Relaxed structures from a DFT study of B on O's site in LaAlO3 (R-3c)

They can include metastable forms and reference structures, such as a clean host or a free molecule. Learned potentials proposed many of the starting structures, and made any amorphous part.

A periodic cell (Al16BLa16O47, charge +5), relaxed in r2SCAN with forces of up to 0.18 eV/Å left:
80
Lattice="-5.3688 3.0997 8.7405 -5.3688 -3.0997 -8.7405 0 -6.1993 8.7405" pbc="T T T"
La -5.681 -3.332 -5.115
O -4.017 -2.41 -3.414
O -5.489 -4.686 -3.21
O -6.744 -2.288 -3.175
Al -5.374 -3.113 -2.11
La -8.038 -1.567 -1.158
La -5.381 -6.165 -1.124
O -4.006 -3.919 -1.131
La -2.705 -1.575 -1.052
O -6.69 -3.851 -1.001
O -5.293 -1.584 -1.03
Al -8.059 -4.625 0.023
Al -2.696 -4.622 0.014
Al -5.311 -0.014 -0.007
O -8.261 -2.958 0.987
O -5.41 -7.737 1.092
O -4.051 -5.452 1.104
La -5.331 -3.08 1.095
O -2.756 -3.068 1.064
O -1.315 -0.764 1.088
O -6.756 -5.289 1.21
O -6.788 -0.666 1.189
O -4.044 -0.735 1.159
O -9.362 -0.24 1.545
B -4.436 -8.283 1.872
Al -5.456 -6.055 2.191
Al -8.027 -1.659 2.152
Al -2.696 -1.558 2.174
O -3.974 -7.535 2.923
O -1.329 -2.4 3.246
O -6.714 -2.309 3.231
O -6.64 -6.978 3.319
La -8.073 -4.666 3.323
La -2.668 -4.559 3.279
O -4.006 -2.345 3.305
La -5.237 -0.016 3.321
O -2.693 -0.038 3.346
O -5.219 -4.719 3.385
O -9.341 -2.157 3.362
Al -8.063 -7.721 4.385
Al -5.369 -3.09 4.387
Al -0.009 -3.148 4.42
Al -2.664 -7.666 4.474
O -2.879 -6.123 5.294
O -8.125 -6.168 5.435
O -6.739 -3.89 5.415
O -1.381 -3.911 5.438
O -5.448 -1.513 5.429
La -5.425 -6.152 5.527
O -9.424 -3.833 5.542
La -2.767 -1.605 5.547
O -6.766 0.8 5.485
O -4.06 0.811 5.464
O -4.055 -3.771 5.581
La -8.014 -1.625 5.584
Al -8.065 -4.657 6.543
Al -2.689 -4.662 6.552
Al -5.367 -0.001 6.562
O -1.333 -5.535 7.526
O -6.659 -5.475 7.584
La -5.281 -3.053 7.607
O -4 -0.874 7.556
O -3.972 -5.467 7.656
O -9.37 -5.443 7.722
O -7.963 -3.088 7.651
O -2.574 -3.148 7.734
O -6.685 -0.746 7.696
O -5.225 1.484 7.768
Al -0.084 -6.233 8.616
La -7.657 -4.474 9.595
O -5.303 -4.593 9.768
La -2.756 -4.638 9.831
O -4.034 -2.278 9.832
La -5.433 -0.063 9.823
O -6.704 -2.251 9.914
Al -5.312 -3.076 10.942
O -6.75 -4.027 11.987
O -3.995 -3.907 11.972
O -5.287 -1.586 12.086
La -5.331 -3.089 14.197

A periodic cell (Al16BLa16O47, charge +5), relaxed in HSE06 with forces of up to 0.10 eV/Å left:
80
Lattice="-5.3688 3.0997 8.7405 -5.3688 -3.0997 -8.7405 0 -6.1993 8.7405" pbc="T T T"
La -5.529 -3.137 -5.416
O -5.307 -4.615 -3.332
O -4.025 -2.279 -3.266
O -6.731 -2.317 -3.239
Al -5.389 -3.12 -2.174
O -6.726 -4.038 -1.171
La -8.089 -1.592 -1.169
La -5.487 -6.171 -1.139
O -4.037 -3.852 -1.072
O -5.544 -1.651 -0.951
La -2.683 -1.593 -1.048
Al -5.301 -0.063 -0.122
Al -2.694 -4.64 0.02
Al -0.078 -0.029 0
O -5.456 -7.686 1.002
O -2.629 -3.071 1.049
O -7.857 -2.95 0.955
O -6.765 -5.401 1.136
La -5.333 -3.187 1.076
O -4.092 -0.791 1.114
O -4.08 -5.349 1.161
O -9.363 -0.669 1.249
O -1.377 -0.711 1.153
O -6.759 -0.239 1.52
Al -5.45 -6.192 2.21
Al -8.1 -1.684 2.15
Al -2.697 -1.575 2.179
O -6.736 -7.065 3.245
O -3.989 -7.137 3.225
O -9.381 -2.375 3.245
La -8.053 -4.687 3.332
La -2.718 -4.568 3.288
O -4.042 -2.443 3.258
O -1.35 -2.359 3.27
O -6.762 -2.162 3.339
O -5.483 -4.712 3.362
O -2.703 -0.073 3.374
La -5.088 -0.25 3.622
Al -5.386 -3.166 4.42
Al -0.023 -3.109 4.391
Al -2.732 -7.673 4.478
O -2.488 -6.125 5.281
O -6.777 0.653 5.342
O -8.001 -6.168 5.416
La -5.433 -6.207 5.46
O -4.052 -3.952 5.476
O -9.426 -3.912 5.467
O -6.739 -3.815 5.53
O -5.258 -1.602 5.531
O -1.374 -3.74 5.573
La -8.115 -1.648 5.587
La -2.634 -1.616 5.557
O -4.051 0.84 5.557
Al -8.061 -4.676 6.554
Al -2.702 -4.68 6.556
Al -5.384 -0.03 6.63
O -4.019 -5.602 7.541
O -9.434 -5.532 7.608
O -1.376 -5.469 7.624
La -5.374 -3.074 7.611
O -6.722 -0.872 7.624
O -6.718 -5.455 7.688
O -8.175 -3.114 7.664
O -4.031 -0.759 7.701
O -5.476 1.481 7.74
O -2.828 -3.185 7.762
Al -2.702 -1.544 8.765
La -8.483 -4.485 9.611
La -2.64 -4.655 9.836
O -5.346 -4.637 9.816
La -5.436 0.001 9.834
O -6.738 -2.367 9.885
O -4.039 -2.151 9.947
B -6.307 -5.195 10.596
Al -5.303 -2.965 10.937
O -6.761 -4.477 11.662
O -4.08 -3.885 12.022
O -5.548 -1.66 12.162
Al -2.697 -4.64 13.128
La -5.328 -3.062 14.273

A periodic cell (Al16BLa16O47, charge +4, net moment 1 μB), relaxed in HSE06 with forces of up to 0.31 eV/Å left:
80
Lattice="-5.3688 3.0997 8.7405 -5.3688 -3.0997 -8.7405 0 -6.1993 8.7405" pbc="T T T"
La -5.46 -3.141 -5.413
Al -2.754 -1.562 -4.294
Al -8.06 -1.549 -4.349
O -5.275 -4.599 -3.355
O -6.738 -2.328 -3.23
O -4.059 -2.191 -3.163
Al -5.401 -3.111 -2.155
O -6.733 -4.063 -1.174
La -5.472 -6.176 -1.137
O -4.052 -3.859 -1.068
La -8.101 -1.586 -1.136
La -2.688 -1.599 -1.061
O -5.59 -1.667 -0.908
Al -5.304 -0.068 -0.123
Al -2.702 -4.642 0.012
Al -0.079 -0.036 -0.001
O -5.445 -7.679 0.993
O -2.62 -3.065 1.041
O -7.839 -2.903 0.972
O -6.772 -5.397 1.147
La -5.353 -3.17 1.1
O -4.073 -0.783 1.112
O -4.083 -5.339 1.171
O -9.381 -0.698 1.191
O -1.367 -0.694 1.178
O -6.683 -0.193 1.454
Al -5.45 -6.189 2.216
Al -8.126 -1.624 2.223
Al -2.692 -1.575 2.188
O -6.721 -7.097 3.241
O -3.998 -7.082 3.229
O -9.415 -2.504 3.196
La -8.057 -4.672 3.332
La -2.731 -4.6 3.292
O -4.045 -2.454 3.253
O -1.356 -2.365 3.281
O -6.733 -2.212 3.325
O -5.497 -4.721 3.374
O -2.734 -0.087 3.394
La -5.12 -0.254 3.621
Al -5.389 -3.172 4.418
Al -0.035 -3.131 4.388
O -2.473 -6.156 5.244
O -7.99 -6.163 5.409
O -6.746 0.683 5.377
La -5.424 -6.218 5.457
O -4.057 -3.963 5.475
O -9.439 -3.914 5.471
O -6.751 -3.783 5.538
La -8.117 -1.606 5.531
O -5.24 -1.597 5.525
La -2.631 -1.609 5.548
O -1.383 -3.726 5.594
O -4.056 0.848 5.562
Al -8.07 -4.668 6.551
Al -2.708 -4.692 6.554
Al -5.387 -0.026 6.634
O -4.02 -5.649 7.509
O -9.433 -5.545 7.604
O -1.383 -5.477 7.624
La -5.395 -3.072 7.606
O -6.736 -0.89 7.598
O -6.71 -5.438 7.672
O -8.199 -3.131 7.686
O -4.036 -0.754 7.712
O -5.493 1.475 7.747
O -2.862 -3.202 7.788
Al -2.708 -1.538 8.776
La -8.479 -4.507 9.638
O -5.275 -4.594 9.756
La -5.427 0.013 9.843
La -2.634 -4.665 9.852
O -6.73 -2.357 9.865
O -4.041 -2.103 9.981
B -6.242 -5.153 10.54
Al -5.306 -2.961 10.943
O -6.681 -4.422 11.599
O -4.057 -3.883 12.015
O -5.598 -1.697 12.194
La -5.349 -3.087 14.269

A periodic cell (Al16BLa16O47, charge +3), relaxed in HSE06:
80
Lattice="-5.3688 3.0997 8.7405 -5.3688 -3.0997 -8.7405 0 -6.1993 8.7405" pbc="T T T"
La -5.415 -3.095 -5.469
O -5.207 -4.574 -3.391
O -6.727 -2.318 -3.227
O -4.087 -2.141 -3.152
Al -5.38 -3.085 -2.162
O -6.679 -4.057 -1.196
La -5.432 -6.179 -1.136
O -4.008 -3.788 -1.083
La -8.082 -1.565 -1.14
La -2.659 -1.558 -1.059
O -5.61 -1.585 -0.857
Al -8.041 -4.632 -0.001
Al -2.691 -4.61 -0.017
Al -0.021 -0.013 0.003
O -7.828 -2.979 0.933
O -5.293 -7.693 1.013
O -2.576 -3.05 1.02
O -6.732 -5.438 1.098
O -4.047 -5.31 1.14
La -5.334 -3.145 1.089
O -1.408 -0.643 1.128
O -9.476 -0.848 1.153
O -4.119 -0.786 1.158
O -6.997 -0.328 1.712
Al -5.389 -6.199 2.197
Al -8.154 -1.739 2.181
Al -2.649 -1.573 2.175
B -7.538 0.289 2.84
O -6.728 -7.085 3.206
O -9.397 -2.566 3.185
O -3.999 -2.437 3.226
O -1.3 -2.353 3.236
O -4.051 -6.977 3.314
La -8.022 -4.691 3.299
O -5.484 -4.701 3.346
La -2.713 -4.599 3.276
O -6.745 -2.329 3.309
La -5.029 -0.111 3.41
O -2.67 -0.082 3.385
Al -8.022 -7.738 4.389
Al -5.379 -3.119 4.38
Al -2.787 -7.683 4.534
O -2.461 -6.098 5.3
O -7.943 -6.148 5.39
O -9.431 -3.945 5.434
O -5.239 -1.518 5.417
La -5.408 -6.168 5.455
O -4.041 -3.918 5.46
La -8.045 -1.578 5.497
La -2.636 -1.577 5.518
O -6.803 0.711 5.509
O -4.045 0.889 5.519
O -6.713 -3.778 5.553
O -1.363 -3.688 5.554
Al -8.06 -4.65 6.517
Al -2.674 -4.655 6.537
Al -5.38 -0.008 6.574
O -3.978 -5.635 7.496
O -9.377 -5.544 7.59
O -1.317 -5.394 7.622
O -8.214 -3.082 7.62
La -5.336 -3.073 7.605
O -6.667 -0.922 7.622
O -3.99 -0.741 7.64
O -6.73 -5.401 7.724
O -2.83 -3.169 7.744
O -5.485 1.496 7.717
Al -5.275 -6.11 8.691
La -8.23 -4.436 9.557
O -5.14 -4.53 9.667
La -2.627 -4.627 9.803
La -5.407 0.008 9.802
O -6.766 -2.426 9.866
O -4.019 -2.08 9.947
Al -5.272 -3.078 10.821
O -6.976 -4.66 11.816
O -4.077 -3.92 12.014
O -5.619 -1.78 12.14
Al -5.38 -0.032 13.103
La -5.329 -3.081 14.249

A periodic cell (Al16BLa16O47, charge +2, net moment 1 μB), relaxed in HSE06:
80
Lattice="-5.3688 3.0997 8.7405 -5.3688 -3.0997 -8.7405 0 -6.1993 8.7405" pbc="T T T"
La -5.368 -3.08 -5.49
Al -8.03 -1.552 -4.359
O -5.196 -4.564 -3.405
O -6.724 -2.312 -3.225
O -4.074 -2.138 -3.154
Al -5.378 -3.093 -2.17
O -6.68 -4.074 -1.212
La -5.404 -6.184 -1.128
O -4.012 -3.796 -1.085
La -8.085 -1.556 -1.133
La -2.662 -1.563 -1.056
O -5.608 -1.594 -0.856
Al -8.042 -4.642 -0.008
Al -2.693 -4.626 -0.02
Al -0.017 -0.018 0.003
O -7.833 -2.988 0.913
O -5.28 -7.705 1.031
O -2.578 -3.047 1.016
O -6.728 -5.441 1.096
O -4.047 -5.305 1.149
La -5.338 -3.137 1.1
O -9.482 -0.885 1.122
O -1.403 -0.639 1.136
O -4.102 -0.779 1.15
O -6.963 -0.354 1.66
Al -5.385 -6.196 2.201
Al -8.132 -1.731 2.165
Al -2.656 -1.563 2.186
B -7.561 0.277 2.867
O -6.73 -7.092 3.2
O -9.391 -2.559 3.175
O -4.004 -2.448 3.22
O -1.3 -2.356 3.234
O -4.064 -6.93 3.349
La -8.023 -4.688 3.301
La -2.717 -4.609 3.269
O -6.744 -2.403 3.275
O -5.485 -4.712 3.359
La -5.123 -0.092 3.383
O -2.68 -0.087 3.393
Al -5.38 -3.123 4.375
Al -2.769 -7.668 4.521
O -2.462 -6.077 5.305
O -7.945 -6.146 5.386
O -9.431 -3.941 5.433
O -5.275 -1.507 5.399
La -5.41 -6.174 5.455
O -4.041 -3.9 5.469
La -2.648 -1.562 5.493
La -8.016 -1.547 5.459
O -4.046 0.895 5.529
O -6.713 -3.773 5.557
O -1.36 -3.669 5.568
O -6.796 0.766 5.555
Al -8.063 -4.642 6.53
Al -2.674 -4.647 6.545
Al -5.381 -0.001 6.574
O -3.986 -5.637 7.498
O -9.381 -5.551 7.584
O -1.315 -5.394 7.63
O -8.216 -3.09 7.63
La -5.351 -3.074 7.608
O -6.672 -0.924 7.615
O -3.995 -0.757 7.628
O -6.723 -5.402 7.709
O -5.485 1.489 7.729
O -2.843 -3.182 7.761
Al -5.291 -6.12 8.704
La -8.194 -4.496 9.633
O -5.147 -4.529 9.666
La -2.634 -4.637 9.816
La -5.41 0.005 9.806
O -6.757 -2.41 9.86
O -4.023 -2.086 9.953
Al -5.289 -3.086 10.834
O -6.944 -4.595 11.821
O -4.069 -3.915 12.01
O -5.618 -1.776 12.148
Al -5.378 -0.022 13.107
La -5.333 -3.094 14.245

A periodic cell (Al16BLa16O47, charge +1, net moment 2 μB), relaxed in HSE06:
80
Lattice="-5.3688 3.0997 8.7405 -5.3688 -3.0997 -8.7405 0 -6.1993 8.7405" pbc="T T T"
Al -5.371 -3.095 -8.72
La -5.386 -3.085 -5.42
O -5.204 -4.659 -3.256
O -6.842 -2.502 -3.278
O -4.174 -2.083 -3.266
Al -5.377 -3.083 -2.182
La -5.377 -6.194 -1.052
O -6.639 -3.994 -1.079
O -3.97 -3.717 -1.066
La -8.019 -1.54 -1.052
O -5.537 -1.519 -1.123
La -2.735 -1.548 -1.028
Al -5.38 -0.01 0.007
O -6.759 -5.64 1.028
O -9.445 -0.982 1.043
O -4.057 -0.925 1.044
O -6.764 -0.763 1.046
O -4.075 -5.324 1.086
La -5.369 -3.123 1.096
O -2.514 -3.131 1.136
O -1.378 -0.708 1.074
O -5.149 -7.808 1.231
O -7.862 -3.197 1.154
Al -5.375 -6.179 2.202
Al -8.028 -1.653 2.167
Al -2.651 -1.543 2.183
O -5.57 -4.58 3.19
La -2.667 -4.566 3.244
La -5.271 -0.057 3.21
O -2.787 0.046 3.21
O -6.669 -7.042 3.325
La -8.052 -4.674 3.265
O -9.339 -2.501 3.25
O -3.957 -2.381 3.29
O -6.63 -2.228 3.325
O -1.283 -2.174 3.322
O -4.021 -6.635 3.393
B -7.942 0.009 3.548
Al -2.821 -7.438 4.422
Al -5.36 -3.117 4.375
Al -2.711 1.535 4.381
O -7.161 0.33 4.735
O -4.06 -4.081 5.381
O -9.445 -4.026 5.445
O -4.207 0.822 5.402
La -5.457 -6.164 5.492
O -6.759 -3.843 5.487
O -1.384 -3.782 5.472
La -8.098 -1.746 5.528
La -2.655 -1.582 5.469
O -7.961 -6.268 5.552
O -5.191 -1.622 5.565
O -2.424 -6.259 5.671
Al -8.074 -4.687 6.599
Al -2.678 -4.638 6.587
Al -5.263 -0.08 6.634
O -6.7 -0.817 7.547
O -5.625 1.579 7.467
O -8.219 -3.097 7.633
O -2.877 -3.039 7.569
O -9.359 -5.537 7.677
O -3.996 -5.476 7.684
O -6.68 -5.289 7.716
La -5.367 -3.133 7.674
O -1.287 -5.191 7.782
O -3.95 -0.589 7.753
Al -2.674 -1.574 8.749
Al -8.053 -1.544 8.729
O -6.725 -2.441 9.731
La -2.682 -4.649 9.847
O -4.068 -2.272 9.837
O -5.265 -4.706 9.924
La -8.022 -4.645 9.862
La -5.355 -0.017 9.879
Al -5.386 -3.088 10.942
O -6.744 -3.79 12.042
O -5.519 -1.495 11.962
O -3.999 -3.733 12.078
Al -5.367 -0.004 13.108
La -5.317 -3.065 14.202

A periodic cell (Al16BLa16O47, net moment 3 μB), relaxed in HSE06:
80
Lattice="-5.3688 3.0997 8.7405 -5.3688 -3.0997 -8.7405 0 -6.1993 8.7405" pbc="T T T"
La -5.467 -3.095 -5.457
O -6.689 -2.422 -3.379
O -5.114 -4.609 -3.331
O -3.991 -2.123 -3.1
Al -5.356 -3.096 -2.192
O -6.729 -4.024 -1.241
La -5.361 -6.197 -1.091
La -8.048 -1.555 -1.115
O -5.581 -1.569 -1.084
La -2.681 -1.541 -1.061
O -4.048 -3.782 -0.992
Al -10.725 -0.006 0.01
Al -5.369 -0.015 0
O -9.362 -0.98 0.918
O -6.671 -5.585 0.96
O -7.797 -3.174 1.042
O -3.996 -0.877 0.989
O -5.114 -7.787 1.149
La -5.33 -3.112 1.085
O -2.494 -3.101 1.095
O -3.987 -5.333 1.199
O -6.674 -0.735 1.16
O -1.318 -0.675 1.2
Al -8.041 -1.708 2.078
Al -5.357 -6.206 2.196
Al -2.694 -1.549 2.187
O -9.421 -2.532 3.096
O -6.749 -7.079 3.171
O -4.058 -2.425 3.171
La -8.054 -4.67 3.287
O -5.586 -4.648 3.258
La -2.684 -4.626 3.277
B -8.244 -0.001 3.278
La -5.407 0.002 3.279
O -2.888 -0.002 3.28
O -6.741 -2.286 3.351
O -1.375 -2.219 3.385
O -4.053 -6.772 3.46
Al -10.726 -3.094 4.361
Al -5.372 -3.108 4.36
Al -2.696 1.549 4.372
Al -2.673 -7.592 4.48
O -9.359 -3.967 5.361
O -3.998 -3.968 5.354
O -5.195 -1.536 5.447
O -6.673 0.734 5.394
O -7.863 -6.196 5.463
La -5.384 -6.184 5.479
O -2.43 -6.125 5.516
La -8.029 -1.568 5.481
La -2.696 -1.553 5.463
O -6.673 -3.779 5.576
O -1.302 -3.713 5.599
O -3.996 0.878 5.571
Al -8.051 -4.648 6.558
Al -2.676 -4.62 6.578
Al -5.371 0.015 6.559
O -6.736 -0.875 7.547
O -9.418 -5.52 7.551
O -4.056 -5.527 7.55
O -8.242 -3.102 7.65
O -2.926 -3.101 7.65
O -5.586 1.566 7.64
O -6.733 -5.327 7.748
La -5.382 -3.098 7.652
O -4.056 -0.673 7.748
O -1.358 -5.276 7.799
Al -8.051 -1.552 8.74
Al -2.677 -1.58 8.722
O -6.674 -2.42 9.722
La -2.699 -4.652 9.833
La -8.026 -4.638 9.815
La -5.383 -0.022 9.816
O -5.196 -4.662 9.852
O -3.995 -2.232 9.948
Al -5.374 -3.092 10.94
O -6.745 -3.917 11.945
O -5.589 -1.554 12.041
O -4.06 -3.776 12.129
La -5.331 -3.09 14.21

A periodic cell (Al16BLa16O47, charge -1, net moment 2 μB), relaxed in HSE06 with forces of up to 0.10 eV/Å left:
80
Lattice="-5.3688 3.0997 8.7405 -5.3688 -3.0997 -8.7405 0 -6.1993 8.7405" pbc="T T T"
La -5.392 -3.104 -5.462
O -6.681 -2.429 -3.387
O -5.101 -4.612 -3.339
O -4.009 -2.099 -3.058
Al -5.36 -3.095 -2.187
O -6.737 -4.032 -1.25
La -5.347 -6.199 -1.092
La -8.049 -1.553 -1.105
O -5.602 -1.578 -1.069
La -2.683 -1.544 -1.077
O -4.059 -3.786 -0.988
Al -5.369 -0.016 -0.002
O -6.674 -5.593 0.948
O -9.386 -1.016 0.863
O -3.986 -0.873 0.98
O -7.791 -3.157 1.05
La -5.348 -3.096 1.096
O -2.493 -3.1 1.091
O -5.099 -7.791 1.153
O -3.992 -5.33 1.191
O -6.65 -0.729 1.16
O -1.313 -0.673 1.203
Al -8.076 -1.665 2.123
Al -5.36 -6.195 2.194
Al -2.687 -1.545 2.188
O -9.448 -2.613 3.077
O -6.745 -7.081 3.165
O -5.605 -4.635 3.239
O -4.055 -2.423 3.168
La -8.053 -4.658 3.288
La -2.682 -4.642 3.272
B -8.259 -0.002 3.274
La -5.434 0.004 3.28
O -2.9 -0.003 3.278
O -6.724 -2.307 3.364
O -1.378 -2.223 3.39
O -4.072 -6.698 3.473
Al -2.692 -7.641 4.43
Al -5.369 -3.115 4.358
Al -2.685 1.541 4.367
O -3.994 -3.98 5.339
O -9.362 -3.975 5.364
La -8.023 -1.543 5.43
La -2.69 -1.549 5.449
O -6.644 0.728 5.399
O -7.859 -6.201 5.464
La -5.382 -6.189 5.475
O -2.426 -6.147 5.51
O -5.179 -1.546 5.455
O -6.667 -3.786 5.583
O -1.302 -3.715 5.606
O -3.981 0.87 5.576
Al -8.055 -4.648 6.562
Al -2.679 -4.628 6.572
Al -5.368 0.013 6.559
O -9.431 -5.519 7.541
O -4.065 -5.535 7.539
O -6.743 -0.877 7.538
O -8.246 -3.103 7.647
O -2.947 -3.102 7.645
O -5.608 1.572 7.622
La -5.396 -3.102 7.65
O -6.741 -5.327 7.758
O -1.366 -5.269 7.806
O -4.062 -0.666 7.758
Al -8.056 -1.556 8.733
Al -2.679 -1.576 8.723
Al -5.361 3.087 8.741
O -6.67 -2.416 9.714
O -5.182 -4.655 9.845
La -2.694 -4.662 9.842
La -5.386 -0.019 9.817
La -8.017 -4.664 9.863
O -3.992 -2.224 9.954
Al -5.367 -3.086 10.939
O -6.719 -3.881 11.941
O -4.048 -3.778 12.126
O -5.602 -1.568 12.052
Al -5.361 -0.01 13.099
La -5.348 -3.112 14.194

A periodic cell (Al16BLa16O47, charge -2, net moment 1 μB), relaxed in HSE06 with forces of up to 0.13 eV/Å left:
80
Lattice="-5.3688 3.0997 8.7405 -5.3688 -3.0997 -8.7405 0 -6.1993 8.7405" pbc="T T T"
La -5.249 -3.098 -5.459
O -6.683 -2.415 -3.374
O -5.114 -4.616 -3.324
O -4.021 -2.067 -3.023
Al -5.364 -3.091 -2.182
O -6.745 -4.034 -1.253
La -5.334 -6.199 -1.091
La -8.049 -1.555 -1.108
O -5.609 -1.588 -1.055
La -2.68 -1.546 -1.077
O -4.067 -3.785 -0.978
Al -5.366 -0.019 -0.005
O -9.391 -1.04 0.832
O -6.673 -5.59 0.94
O -3.974 -0.871 0.974
O -5.114 -7.785 1.142
O -7.794 -3.156 1.053
La -5.352 -3.086 1.104
O -2.5 -3.104 1.094
O -6.631 -0.745 1.149
O -3.994 -5.327 1.196
O -1.31 -0.688 1.191
Al -8.078 -1.638 2.124
Al -5.364 -6.194 2.194
Al -2.676 -1.538 2.195
O -9.457 -2.618 3.069
O -6.756 -7.057 3.165
O -5.605 -4.63 3.231
O -4.052 -2.425 3.168
La -2.682 -4.654 3.273
La -8.054 -4.649 3.286
O -6.712 -2.318 3.35
B -8.271 -0.001 3.275
La -5.475 0.001 3.281
O -2.913 -0.002 3.276
O -1.385 -2.245 3.391
O -4.087 -6.685 3.487
Al -2.703 -7.665 4.43
Al -5.365 -3.116 4.355
Al -2.677 1.534 4.359
O -3.991 -3.979 5.336
O -9.364 -3.977 5.358
La -8.021 -1.524 5.413
La -2.676 -1.534 5.426
O -6.632 0.744 5.41
O -7.871 -6.199 5.463
La -5.389 -6.189 5.477
O -2.426 -6.147 5.507
O -5.18 -1.547 5.456
O -6.661 -3.8 5.575
O -1.3 -3.717 5.613
O -3.974 0.866 5.579
Al -8.059 -4.643 6.563
Al -2.682 -4.628 6.572
Al -5.366 0.014 6.561
O -9.439 -5.517 7.533
O -4.069 -5.535 7.535
O -8.251 -3.102 7.646
O -2.957 -3.102 7.644
O -6.738 -0.866 7.552
O -5.609 1.58 7.611
O -6.737 -5.339 7.743
La -5.41 -3.101 7.65
O -1.375 -5.269 7.809
O -4.066 -0.667 7.761
Al -8.059 -1.561 8.732
Al -2.682 -1.576 8.723
Al -5.364 3.085 8.737
O -6.664 -2.406 9.72
O -5.182 -4.657 9.844
La -5.388 -0.016 9.817
La -8.021 -4.687 9.875
La -2.678 -4.676 9.864
O -3.99 -2.227 9.955
Al -5.366 -3.087 10.94
O -6.712 -3.876 11.954
O -4.049 -3.777 12.126
O -5.6 -1.57 12.054
Al -5.364 -0.01 13.1
La -5.353 -3.121 14.186

A periodic cell (Al16BLa16O47, charge -3), relaxed in HSE06:
80
Lattice="-5.3688 3.0997 8.7405 -5.3688 -3.0997 -8.7405 0 -6.1993 8.7405" pbc="T T T"
La -5.274 -3.097 -5.462
O -5.15 -4.608 -3.336
O -6.794 -2.452 -3.26
O -4.116 -2.015 -3.093
Al -5.359 -3.094 -2.181
O -6.63 -4.098 -1.156
La -5.305 -6.201 -1.093
O -3.953 -3.753 -1.081
La -2.676 -1.566 -1.094
La -8.047 -1.538 -1.09
O -5.568 -1.609 -1.046
Al -10.726 -0.011 -0.005
Al -5.363 -0.026 -0.014
O -9.481 -1.067 0.921
O -6.786 -5.629 1.049
O -7.833 -3.152 1.035
O -6.743 -0.724 0.993
O -5.147 -7.776 1.131
O -4.11 -5.272 1.1
La -5.362 -3.084 1.102
O -2.526 -3.092 1.08
O -4.089 -0.912 1.09
O -1.423 -0.633 1.087
Al -8.069 -1.616 2.137
Al -5.363 -6.198 2.195
Al -2.682 -1.538 2.2
O -9.357 -2.667 3.156
O -6.585 -2.337 3.203
O -6.654 -7.1 3.266
La -8.035 -4.657 3.281
O -5.57 -4.658 3.258
La -2.663 -4.653 3.273
O -3.93 -2.495 3.276
O -1.276 -2.218 3.274
B -8.223 -0.01 3.29
La -5.539 0 3.275
O -2.861 -0.014 3.293
O -3.991 -6.652 3.391
Al -2.705 -7.687 4.421
Al -5.367 -3.122 4.353
Al -2.684 1.532 4.357
La -8.031 -1.464 5.337
O -5.223 -1.533 5.436
La -2.687 -1.519 5.424
O -7.899 -6.191 5.451
La -5.39 -6.19 5.454
O -2.465 -6.129 5.493
O -9.483 -4.015 5.466
O -4.113 -4.015 5.457
O -6.775 -3.75 5.468
O -1.418 -3.657 5.514
O -4.088 0.925 5.481
O -6.743 0.751 5.576
Al -8.057 -4.634 6.562
Al -2.685 -4.625 6.575
Al -5.364 0.021 6.568
O -9.325 -5.569 7.622
O -3.948 -5.597 7.645
O -6.612 -5.302 7.617
La -5.426 -3.101 7.646
O -3.946 -0.63 7.637
O -5.564 1.575 7.636
O -1.258 -5.225 7.697
O -8.214 -3.113 7.661
O -2.94 -3.115 7.662
O -6.613 -0.919 7.663
Al -8.054 -1.57 8.731
Al -2.684 -1.579 8.72
O -5.219 -4.649 9.831
O -6.775 -2.437 9.836
La -5.385 -0.008 9.84
La -2.687 -4.686 9.869
O -4.108 -2.17 9.853
La -8.03 -4.742 9.958
Al -5.367 -3.079 10.94
O -3.936 -3.73 12.011
O -6.594 -3.878 12.073
O -5.567 -1.564 12.059
Al -5.362 -0.005 13.099
La -5.365 -3.127 14.192

A periodic cell (Al16BLa16O47, net moment 1 μB), relaxed in HSE06 with forces of up to 0.14 eV/Å left:
80
Lattice="-5.3688 3.0997 8.7405 -5.3688 -3.0997 -8.7405 0 -6.1993 8.7405" pbc="T T T"
La -5.325 -3.127 -5.506
Al -8.014 -1.571 -4.359
O -5.111 -4.632 -3.382
O -6.706 -2.431 -3.314
O -4.04 -2.158 -3.215
Al -5.366 -3.116 -2.205
O -6.685 -4.093 -1.243
La -5.355 -6.203 -1.12
O -4.022 -3.751 -1.066
La -2.655 -1.57 -1.142
La -8.104 -1.549 -1.107
O -5.64 -1.564 -0.95
Al -2.7 -4.622 -0.044
O -6.716 -5.556 1.024
O -7.76 -3.065 0.951
O -2.558 -3.05 1.033
O -9.542 -1.063 1.019
O -5.167 -7.764 1.114
O -4.043 -5.284 1.137
La -5.316 -3.132 1.112
O -4.192 -0.86 1.117
O -1.455 -0.609 1.109
O -7.118 -0.367 1.755
Al -5.36 -6.198 2.19
Al -8.189 -1.837 2.197
Al -2.708 -1.532 2.183
B -8.025 -0.03 3.022
O -9.417 -2.751 3.123
O -6.675 -7.112 3.217
O -4.001 -2.469 3.215
La -8.025 -4.736 3.328
O -5.552 -4.689 3.3
La -2.677 -4.627 3.294
O -6.721 -2.397 3.321
O -1.312 -2.227 3.284
O -2.847 -0.028 3.319
La -5.335 0.059 3.338
O -3.997 -6.728 3.372
Al -5.367 -3.127 4.366
La -5.345 -6.206 5.423
O -2.455 -6.147 5.448
O -9.417 -4.021 5.436
O -4.036 -3.98 5.413
La -8.008 -1.56 5.385
O -5.206 -1.528 5.422
La -2.674 -1.543 5.434
O -6.704 0.731 5.447
O -7.839 -6.199 5.464
O -1.367 -3.678 5.549
O -4.017 0.903 5.55
O -6.689 -3.786 5.592
Al -8.045 -4.664 6.584
Al -2.669 -4.633 6.557
Al -5.369 0.008 6.555
O -3.968 -5.607 7.541
O -9.355 -5.581 7.612
O -8.241 -3.099 7.649
La -5.381 -3.066 7.631
O -6.705 -0.894 7.556
O -5.58 1.55 7.637
O -1.288 -5.268 7.695
O -2.921 -3.136 7.693
O -4.024 -0.685 7.695
O -6.702 -5.353 7.793
Al -5.272 -6.125 8.679
Al -2.673 -1.562 8.72
Al -5.377 3.083 8.741
O -5.148 -4.595 9.772
La -2.646 -4.633 9.84
La -8.054 -4.477 9.831
O -6.709 -2.367 9.757
La -5.444 -0.049 9.814
O -4.016 -2.143 9.948
Al -5.339 -3.07 10.931
O -6.618 -3.897 11.965
O -3.976 -3.794 12.073
O -5.608 -1.601 12.088
Al -8.004 -4.566 13.074
Al -5.369 -0.039 13.097
La -5.357 -3.103 14.196
